We ran DFT-PBE on lead metastannate (Amm2) (remark: without LO-TO splitting) and found that its highest optical phonon frequency at Γ is 607 1/cm. We ran DFT-PBEsol on ordered Ta0.5Nb0.5O2 (Cmmm) (remark: without LO-TO splitting) and found that its highest optical phonon frequency at Γ is 682 1/cm. When HfGeSi (C2/c) is calculated with PET-OMat-S (machine-learned potential) (remark: without LO-TO splitting), the highest optical phonon frequency at Γ is 320 1/cm. We ran PBE+D3(BJ) on HfSiS (P4/nmm) (on the lattice of HfSiSe) (remark: without LO-TO splitting) and found that its highest optical phonon frequency at Γ is 324 1/cm. When ordered Cu3Al0.5Ga0.5 (Pmm2) is calculated with PET-OMAD-S (machine-learned potential) (remark: without LO-TO splitting), the highest optical phonon frequency at Γ is 296 1/cm. We ran SevenNet-0 (machine-learned potential) on MgSnZn2O4 (P-42m) (remark: without LO-TO splitting) and found that its highest optical phonon frequency at Γ is 440 1/cm. When LuYAl2O6 (Fm-3m) is calculated with MACE-MPA-0 (machine-learned potential) (remark: without LO-TO splitting), the highest optical phonon frequency at Γ is 882 1/cm. When CdZnGa4O8 (C2/m) is calculated with DFT-PBE (remark: without LO-TO splitting), the highest optical phonon frequency at Γ is 646 1/cm. When B1 cesium fluoride is calculated with DFT-PBEsol (remark: without LO-TO splitting), the highest optical phonon frequency at Γ is 119 1/cm. In the lab, CsF (Fm-3m) shows a highest zone-centre phonon of 127 cm⁻¹ (film, far-infrared transmission). We ran vdW-DF2 on a sheet of CdI2 (+1% biaxial strain in its plane) (remark: without LO-TO splitting) and found that its highest optical phonon frequency at Γ is 132 1/cm. When Ba2AlTaO6 (P4/mmm) (+1% biaxial strain in the (001) plane) is calculated with DFT-PBEsol (remark: without LO-TO splitting), the highest optical phonon frequency at Γ is 712 1/cm. We ran DFT-PBE on NaCl-type yttrium monoselenide (-3% biaxial strain in the (001) plane, other dimensions held) (remark: without LO-TO splitting) and found that its highest optical phonon frequency at Γ is 238 1/cm. We ran PET-OMat-S (machine-learned potential) on CSn2N4 (Pm) (remark: without LO-TO splitting) and found that its highest optical phonon frequency at Γ is 1264 1/cm. We ran DFT-PBE on TaNbRu5Co (Immm) (remark: without LO-TO splitting) and found that its highest optical phonon frequency at Γ is 240 1/cm. We ran PET-OMat-S (machine-learned potential) on ordered Mo0.5W0.5O3 (P4/mmm) (+1.5% biaxial strain in the (001) plane) (remark: without LO-TO splitting) and found that its highest optical phonon frequency at Γ is 841 1/cm. We ran DFT-r2SCAN on cubic sodium molybdate (+1% uniaxial strain along [001]) (remark: without LO-TO splitting) and found that its highest optical phonon frequency at Γ is 908 1/cm. Experimentally, unstrained Na2MoO4 (cubic spinel, Fd-3m) has a highest zone-centre phonon of 888 cm⁻¹ (powder, 300 K, Raman spectroscopy). When parascandolaite (potassium magnesium fluoride) (+3.6% biaxial strain in the (001) plane) is calculated with DFT-PBE (remark: without LO-TO splitting), the highest optical phonon frequency at Γ is 491 1/cm. Experiment gives unstrained KMgF3 (cubic perovskite, Pm-3m) a highest zone-centre phonon of 498 cm⁻¹ (highest of three infrared-active f1u modes, infrared absorption). We ran SevenNet-l3i5 (machine-learned potential) on YSiGeNbO8 (I-4m2) (remark: without LO-TO splitting) and found that its highest optical phonon frequency at Γ is 988 1/cm. We ran DFT-PBE on cesium tin(IV) iodide (Fm-3m) (+0.5% biaxial strain in the (110) plane) (remark: without LO-TO splitting) and found that its highest optical phonon frequency at Γ is 150 1/cm. We ran EAM (force field) on CoPdNi2 (I4/mmm) (remark: without LO-TO splitting) and found that its highest optical phonon frequency at Γ is 279 1/cm. We ran MACE-MPA-0 (machine-learned potential) on MnPtBi (P4_2/mmc) (remark: without LO-TO splitting) and found that its highest optical phonon frequency at Γ is 159 1/cm. When CdZnSeTe (P3m1) (+1.6% uniaxial strain along [11-20]) is calculated with DFT-PBEsol (remark: without LO-TO splitting), the highest optical phonon frequency at Γ is 203 1/cm. We ran PBE+D3(BJ) on HfPtS2Se2 (Pm) (remark: without LO-TO splitting) and found that its highest optical phonon frequency at Γ is 327 1/cm. We ran DFT (LDA) on NbWSe4 (P-6m2) (remark: without LO-TO splitting) and found that its highest optical phonon frequency at Γ is 313 1/cm.